First-principles data

Task: estimate the PET-OMat-S (machine-learned potential) result for Co2Se3 in P21/m.
Answer: mean atomic volume 17.4 Å³ per atom

Task: estimate the DFT-PBEsol result for Ir2PtNi in P4/mmm.
Answer: mean atomic volume 13.4 Å³ per atom

Task: estimate the DFT (r2SCAN) result for Ge5Si7C4 in Pm.
Answer: mean atomic volume 15.6 Å³ per atom

Q: What does DFT (r2SCAN) give for Ca2HfBiO6 in R3 (+3% strain applied along the [1-100] axis)?
A: The mean atomic volume is 14.1 Å³ per atom.

Q: What does DFT-PBEsol give for Gd2Sn2O7 in Fd-3m?
A: The mean atomic volume is 13.0 Å³ per atom.

Q: What does HSE06+D3 give for CCl3F3Ge in C2/m?
A: The mean atomic volume is 22.9 Å³ per atom.

Q: What does PET-OMat-S (machine-learned potential) give for Zr2CoNiSi2 in C2/m?
A: The mean atomic volume is 14.9 Å³ per atom.

Q: What does DFT-PBEsol give for K2TaCl6 in Fm-3m?
A: The mean atomic volume is 25.7 Å³ per atom.
Experiment gives it a volume of 27.72 Å³/atom (293 K, diffraction).

Q: What does DFT (LDA) give for CuPt-ordered Ga2PAs?
A: The mean atomic volume is 20.9 Å³ per atom.

Q: What does DFT (r2SCAN) give for Hf2PtGe in P2_1/m ((001) in-plane biaxial strain of +1%)?
A: The mean atomic volume is 19.0 Å³ per atom.

Q: What does HSE06+D3(BJ) give for Bi3S4 in R-3m?
A: The mean atomic volume is 24.9 Å³ per atom.

Q: What does hybrid DFT (HSE06) give for PtCu3 in Pm-3m (-1.5% uniaxial strain along [110])?
A: The mean atomic volume is 12.8 Å³ per atom.